When Ca3NP (Pm-3m) is measured, the volume is 21.16 Å³/atom (diffraction). We ran r²SCAN+D4+SOC on Ca3NP [P63/mmc] and found that its cell volume per atom is 21 Å3/atom.
When AlGa2B2P5 [Cm] is calculated with hybrid DFT (HSE06), the cell volume per atom is 17 Å3/atom.
In the lab, HfS3 (monoclinic ZrSe3-type, P21/m) shows a smallest direct gap of 2.3 eV (nanostructure, UV-vis-NIR absorption). We ran rev-vdW-DF2 on HfS3 [P21/m] (-4.5% strain along the [010] axis, no transverse cell relaxation) and found that its calculated smallest direct gap is 0.737 eV.
When In5GaAs2Bi4 [C2] (on the lattice of In5GaAs2Sb4) is calculated with DFT (PBEsol) (remark: without LO-TO splitting), the highest phonon wavenumber at q = 0 (without LO–TO splitting) is 229 cm-1.
We ran DFT (PBEsol) on BaAuSn [Imm2] and found that its room-temperature resistivity is 57 μΩ cm.
We ran MACE-MPA-0 (machine-learned potential) on Be2HgCd2S5 [R3m] and found that its bulk modulus is 59 GPa.
In the lab, unstrained SnCdO3 (ilmenite, R-3) shows a band gap of 3.07 eV. We ran RS-DDH on ilmenite-type SnCdO3 (+2.4% (10-10) biaxial strain, out-of-plane dimension fixed) and found that its calculated band-gap energy is 3.0 eV.
We ran DFT (PBEsol) on InPd2Zn [Fm-3m] (remark: without LO-TO splitting) and found that its highest phonon wavenumber at q = 0 (without LO–TO splitting) is 177 cm-1.
We ran DFT (PBEsol) on SnSi7 [Cm] (biaxially strained by +1.6% in the (001) plane) and found that its minimum optical phonon frequency ω_min at the Γ point (imaginary modes negative) is 68.63 cm-1.
We ran HISS on Cd5NiO6 [C2/m] and found that its largest local spin magnetic moment μ_spin is 1.780 μ_B.
When VAg2CuTe4 [P-42m] is calculated with DFT (LDA) (remark: doubtful), the electron effective mass is 1.48 m_0.
We ran mBEEF on Nb3Ta2N5 [P-6m2] and found that its cell volume per atom is 11 Å3/atom.
When Sn3Ba4O10 [I4/mmm] is calculated with DFT (PBEsol), the E_form is -2.4 eV/atom.
When ZnGa2SnAs4 [I-42m] is calculated with PET-MAD-S 1.6 (machine-learned potential), the E_form is -0.3 eV/atom.
When LaNi2Mg [R-3m] is calculated with DFT (PBEsol), the bulk resistivity × MFP, basal plane is 11.97 10⁻¹⁶ Ω m², the (ρλ)_c is 22.03 10⁻¹⁶ Ω m², the Poisson's ratio ν_H in the Hill approximation is 0.315, the longitudinal wave velocity of the polycrystalline aggregate is 4.141 km/s, the transverse acoustic velocity v_T in polycrystalline form is 2.151 km/s and the θ_D^el is 268.9 K.
When Ca4NPTe [Cmcm] is calculated with SOGGA11, the electron effective mass is 0.33 m_0.
We ran DFT (r2SCAN) on NaCsGe2F6 [Pm] and found that its minimum optical phonon frequency ω_min at the Γ point (imaginary modes negative) is 32.19 cm-1.
We ran DFT (LDA) on AlHfB4 [P6/mmm] (superlattice period 2 + 2) and found that its DOS within ~0.4 eV of E_F is 0.168 states/eV per atom.
We ran DFT (LDA) on NbGaPb2O6 [I4/m] and found that its electron effective mass is 0.27 m_0.
When Mg2Pb2SeSTe2 [Pm] is calculated with PET-MAD-S 1.6 (machine-learned potential), the Voigt–Reuss–Hill shear modulus is 20.62 GPa, the aggregate Young's modulus Y (VRH) is 53.19 GPa, the Poisson's ratio ν_H in the Hill approximation is 0.289, the longitudinal wave velocity of the polycrystalline aggregate is 3.316 km/s, the transverse acoustic velocity v_T in polycrystalline form is 1.805 km/s and the θ_D^el is 199.3 K.
We ran DFT (r2SCAN) on Al3P2As [P-4m2] (at 3 GPa) and found that its minimum optical phonon frequency ω_min at the Γ point (imaginary modes negative) is 81.38 cm-1, its direction-averaged lattice contribution to the thermal conductivity at 300 K is 49.78 W/mK, its κ_L perpendicular to c at 300 K is 58.60 W/mK, its lattice thermal conductivity κ_L along c at 300 K is 32.14 W/mK and its isotopically pure lattice thermal conductivity κ_pure at 300 K, averaged over x, y and z is 49.78 W/mK.
When YCuW2O8 [P-1] is calculated with DFT (r2SCAN), the calculated smallest direct gap is 1.511 eV.
When SrSeO4 [I41/amd] is calculated with hybrid DFT (HSE06), the calculated band-gap energy is 5.9 eV.
We ran DFT (r2SCAN) on Rb4Pd2Se3S [Cm] and found that its frequency of the highest optical mode at Γ in the computed cell is 282.2 cm-1 and its enthalpy of mixing ΔH_mix from the Immm end members Rb2PdS2 and Rb2PdSe2 is 3.881 meV per atom.
When Sn3Ge2 [Imm2] (at p = 2 GPa) is calculated with hybrid DFT (HSE06), the calculated band-gap energy is 0.0 eV.
We ran r²SCAN+D3(BJ) on Ca2In2S5 [P-3m1] and found that its hole effective mass (harmonic mean over directions) is 0.744 m_0.
When GaIn2P3 [I-4m2] (at p = 4 GPa) is calculated with DFT (r2SCAN), the change in cell volume is -4.759 %.
When Li2YScSe2S2 [P2/m] is calculated with BLYP, the cell volume per atom is 22 Å3/atom.
When PbSi3Ge4 [R3m] is calculated with PET-MAD-S 1.6 (machine-learned potential) (remark: without LO-TO splitting), the highest phonon wavenumber at q = 0 (without LO–TO splitting) is 398 cm-1.
When Ga2Se3 [I41md] (biaxially strained by +1.2% in the (001) plane) is calculated with DFT (PBEsol), the ε_s is 9.
We ran PET-OMat-S (machine-learned potential) on In4Sb3As [P3m1] and found that its E_form is -0.1 eV/atom.
When InN (P63mc) at ambient pressure is measured, the volume is 15.39 Å³/atom (diffraction). When zinc-blende InN (at p = 5 GPa) is calculated with GFN1-xTB (tight binding), the cell volume per atom is 16 Å3/atom.